{"compound": "tetragonal ZnIn2SnP4", "space_group": "I-42m", "method": "Boltzmann equation in r²SCAN+rVV10", "off-diagonal fraction κOD/κL at 300 K (BTE, r2SCAN) [%]": 0.18, "max/min LTC anisotropy at 300 K (DFT-r2SCAN + BTE)": 1.01, "r2SCAN BTE phonon thermal conductivity κph in the direction of poorest heat conduction at 300 K [W m-1 K-1]": 39.51, "r2SCAN BTE mode-averaged phonon linewidth normalized by frequency at 300 K [%]": 0.32, "r2SCAN BTE lattice thermal conductivity at 300 K, averaged over x, y and z [W m-1 K-1]": 39.59}
{"compound": "tetragonal Li2Cu7Ga3", "space_group": "I4/mmm", "method": "r2SCAN", "formation energy [eV atom⁻¹]": -0.16}
{"compound": "beta-gallium monosulfide", "measured": "thermal conductivity 10 W/(m K) (single crystal, in the basal plane, 295 K, steady-state heat flow)", "method": "Boltzmann equation in r²SCAN+rVV10", "off-diagonal fraction κOD/κL at 300 K (BTE, r2SCAN) [%]": 0.18, "max/min LTC anisotropy at 300 K (DFT-r2SCAN + BTE)": 13.34, "r2SCAN BTE phonon thermal conductivity κph in the direction of poorest heat conduction at 300 K [W m-1 K-1]": 3.02, "r2SCAN BTE mode-averaged phonon linewidth normalized by frequency at 300 K [%]": 0.47, "r2SCAN BTE lattice thermal conductivity at 300 K, averaged over x, y and z [W m-1 K-1]": 27.85}
{"compound": "RbAg2PO4", "space_group": "I-42m", "method": "r2SCAN", "formation energy [eV atom⁻¹]": -1.62}
{"compound": "tetragonal MnPd4", "space_group": "I4/m", "method": "r²SCAN+DMFT at 600 K with a fixed double counting", "change in resistivity ρ on lowering the assumed scattering rate from Γ to Γ/10 [%]": 75}
{"compound": "Hf2AlC MAX phase", "space_group": "P63/mmc", "method": "LDA", "incompressibility [GPa]": 150}
{"compound": "orthorhombic BaAg", "space_group": "Pnma", "method": "r²SCAN+rVV10", "formation energy [eV atom⁻¹]": -0.24}
{"compound": "Y4AsS3", "space_group": "I4/mmm", "method": "r2SCAN", "V/N [Å3/atom]": 22.0}
{"compound": "hexagonal ThAuSi", "space_group": "P-6m2", "method": "Eliashberg theory (on r²SCAN's linear response, with PBEsol's spin-orbit correction)", "Sommerfeld constant from r2SCAN with any spin-orbit coupling correction included [mJ/(mol K²)]": 8.52, "anisotropic Eliashberg Tc (r2SCAN, with any spin-orbit correction) [K]": 4.3, "dimensionless e-ph coupling constant": 0.91, "Tc (iso. Eliashberg, r2SCAN, incl. any SOC correction) [K]": 4.1, "superconducting gap variation across the Fermi surface (r2SCAN, SOC-corrected where applicable) [%]": 50, "r2SCAN London penetration depth λL in the clean limit, including any SOC correction [nm]": 78}
{"compound": "Na2In3Ge", "space_group": "P3m1", "method": "r2SCAN", "density ρ [g/cm^3]": 5.12, "formation energy with respect to competing phases [meV per atom]": 29, "cohesive energy per atom [eV atom⁻¹]": 2.41, "DOS at EF [per eV per atom]": 0.28}
{"compound": "orthorhombic Mg5Se4S", "space_group": "Cmc2_1", "method": "HSEsol", "calculated band gap [eV]": 3.66}
{"compound": "K4Fe(P3O9)2·4H2O", "space_group": "P-1", "method": "r²SCAN+U", "remark": "the magnetic order is undecided", "maximum local moment m_max [μB]": 3.48, "magnetic polarization J [T]": 0.09, "energy change from FM to the most stable non-FM ordering [meV per magnetic atom]": 0.0}
{"compound": "trigonal ScRu3Al2", "space_group": "P-3m1", "system": "gap: HSE06, wavelength: 193, period: 100, width: 30, height: 150", "method": "PBEsol, with independent particles", "n (film, λ = 193 nm)": 1.45, "imaginary refractive index k of the film at 193 nm": 2.06}
{"compound": "tetragonal BaLa2ZnS5", "space_group": "I4/mcm", "method": "Boltzmann equation in r²SCAN", "off-diagonal share of κ_lat at 300 K with the r2SCAN meta-GGA [%]": 18.36, "max/min LTC anisotropy at 300 K (DFT-r2SCAN + BTE)": 1.02, "r2SCAN BTE phonon thermal conductivity κph in the direction of poorest heat conduction at 300 K [W m-1 K-1]": 1.38, "mode-averaged phonon linewidth normalized by frequency at 300 K with the r2SCAN meta-GGA [%]": 3.4, "r2SCAN BTE lattice thermal conductivity at 300 K, averaged over x, y and z [W m-1 K-1]": 1.38}
{"compound": "tetragonal Li2SrAg2", "space_group": "I4/mmm", "system": "(112) facet", "method": "r2SCAN", "work function φ [eV]": 3.11}
{"compound": "monoclinic Ba5Si8O21", "space_group": "C2/c", "method": "HSE06", "calculated lowest direct bandgap [eV]": 6.30}